First-principles data

Ga₂AlAs₃ (P3m1, no. 156), +1% axial strain in the [112̄0] direction by GFN1-xTB (tight binding) -> cell volume per atom 23.3 Å³/atom
LiFe6Ge4 (R-3m), -1.5% biaxial strain in the (0001) plane by PET-OMat-S (machine-learned potential) -> cell volume per atom 12.6 Å³/atom; vs experiment: unstrained LiFe6Ge4 (R-3m): volume 13.13 Å³/atom (diffraction)
TmFeBC (P4₁, no. 76) by PBE -> a 3.723 Å, unit-cell parameter c 14.38 Å
Sr₃CuFe₂O₆ (P4/mmm, no. 123), (001) in-plane biaxial strain of +0.8% by PBEsol -> a 3.885 Å, unit-cell parameter c 10.29 Å, theoretical density 5.710 g/cc, average nearest-neighbour interatomic distance 2.098 Å, shortest bond length from O to its first coordination sphere 1.943 Å, longest O–neighbour distance in the first coordination sphere 1.944 Å
Bi₂Sb (C2/m, no. 12), +2% axial strain in the [001] direction by rev-vdW-DF2 (remark: doubtful) -> D(E) averaged from about 0.2 eV below to about 0.2 eV above EF 0.106 states/eV per atom
Au4VO4 (I-42m) by PBE -> D(E) averaged from about 0.2 eV below to about 0.2 eV above EF 0.334 states/eV per atom
In₅Sb₄Bi (Cm, no. 8) by PET-OMat-S (machine-learned potential) -> formation energy -0.08 eV atom⁻¹
LaO (Fm-3m) by WC -> cell volume per atom 16.6 Å³/atom
YScIn₂N₄ (P1, no. 1) by SevenNet-l3i5 (machine-learned potential) -> compression modulus 165 GPa
MoAsF (R3m, no. 160), +2.25% strain along [11̄00], no Poisson relaxation by LDA -> strain-induced change in total energy 5.084 meV/atom, axial stress under uniaxial loading (tensile positive) 4.620 GPa
aluminum phosphate (AlPO₄) (I4̄, no. 82), +2.4% strain along [110], no Poisson relaxation by HSE06@PBE -> computed band gap 7.47 eV; vs experiment: unstrained AlPO4 (phase not stated): optical gap 8.1 eV
In3GaTe2Se2 (Cm), -1% uniaxial strain along [100] by r2SCAN+rVV10 -> computed band gap 0.43 eV
TiO2(B) (C2/m) by rSCAN -> computed minimum direct band gap 3.532 eV; vs experiment: TiO2 (anatase, I41/amd): smallest direct gap 3.5 eV
Ga7AlAs8 (P3m1) by HSE06@PBE -> computed minimum direct band gap 1.309 eV
rock-salt silicon carbide (Fm3̄m, no. 225) by non-SCC DFTB (tight binding) -> energy difference ΔE with respect to the R3m phase 897.0 meV/atom
HfTi₃Si₄ (Pm, no. 6), +1% axial strain in the [010] direction by PBE -> longest Si–neighbour distance in the first coordination sphere 2.848 Å, average transverse strain -0.287 %
BiRuO₃ (R3c, no. 161), under biaxial strain of -3.6% in the (0001) plane, other dimensions fixed by PBE -> D(E) averaged from about 0.2 eV below to about 0.2 eV above EF 0.623 states/eV per atom, strain-induced change in total energy 51.92 meV/atom, mean biaxial stress (tension positive) -20.01 GPa
SiGe (P3m1), +2% biaxial strain in the (10-10) plane, other dimensions held by GFN1-xTB (tight binding) -> strain-induced change in total energy 9.883 meV/atom, mean biaxial stress (tension positive) 3.239 GPa
LaEuO3 (P3m1) by MACE-MPA-0 (machine-learned potential) -> C44 50.58 GPa, Poisson's ratio νH in the Hill approximation 0.342, aggregate compressional wave velocity VP 4.601 km/s, isotropic aggregate VS 2.257 km/s, θD from elastic constants 300.0 K
cubic perovskite BaMoO₃ (Pm3̄m, no. 221), (110) in-plane biaxial strain of +2% by r2SCAN -> cell volume per atom 13.5 Å³/atom
STAS (Sr₃Al₃Si₂TaO₁₄) by PBEsol -> theoretical density 4.588 g/cc, average nearest-neighbour interatomic distance 1.811 Å, a 8.199 Å, unit-cell parameter c 5.004 Å, average of the 4 shortest interatomic distances from the Al site 1.776 Å
ScInN₂ (P4/mmm, no. 123), sheared by +3.38% between the [100] and [001] axes by WC -> strain-induced change in total energy 5.512 meV/atom, shearing stress 4.362 GPa
K₂CdSe₂O₆ (R3̄m, no. 166) by PBEsol -> theoretical density 4.157 g/cc, average nearest-neighbour interatomic distance 1.966 Å, a 5.701 Å, unit-cell parameter c 18.93 Å, average of the 9 shortest interatomic distances from the K site 2.958 Å; vs experiment: a = 5.697, c = 18.949 Å (298 K, diffraction)
CsPbClI₂ (Pmmm, no. 47), under 1 GPa by PBE -> cell volume per atom 43.0 Å³/atom
Al₂TaNbO₈ (C222, no. 21), under 3 GPa by PBE -> cell volume per atom 11.5 Å³/atom
hcp Mg (P63/mmc) by rVV10 (remark: without LO-TO splitting) -> highest Γ-point phonon frequency 255 cm-1; vs experiment: highest zone-centre phonon 7.23 THz (hcp, 290 K, Γ3+ mode, from force-constant fit to measured phonon data)
gray antimony (Sb), (0001) in-plane biaxial strain of +2% by PBE+D3(BJ) (remark: doubtful) -> D(E) averaged from about 0.2 eV below to about 0.2 eV above EF 0.076 states/eV per atom
antiperovskite Sc₃SnC, lattice fixed to that of Sc₃AlC by PET-OMat-S (machine-learned potential) -> VRH shear modulus G 82.84 GPa, aggregate Young's modulus Y (VRH) 197.9 GPa, C11 232.2 GPa, C12 46.00 GPa, C44 76.62 GPa, Poisson's ratio νH in the Hill approximation 0.195
In₂Al₄N₃Sb₃ (P3m1, no. 156), under 2 GPa by r2SCAN+rVV10 -> cell volume per atom 18.1 Å³/atom
InGaAl₂Sb₄ (Pm, no. 6) by PET-OMAD-S (machine-learned potential) -> formation energy -0.10 eV atom⁻¹
hexagonal chromium disilicide, (0001) in-plane biaxial strain of -0.75% by LDA -> frequency of the lowest Γ-point optical mode (negative values denote imaginary frequencies) 213.4 cm-1
WSSe (P3̄m1, no. 164), -1% axial strain in the [112̄0] direction by PBE+D3(BJ) -> hole conductivity effective mass (directional harmonic mean) 0.765 m_0, strain-induced change in total energy 1.348 meV/atom, axial stress under uniaxial loading (tensile positive) -2.255 GPa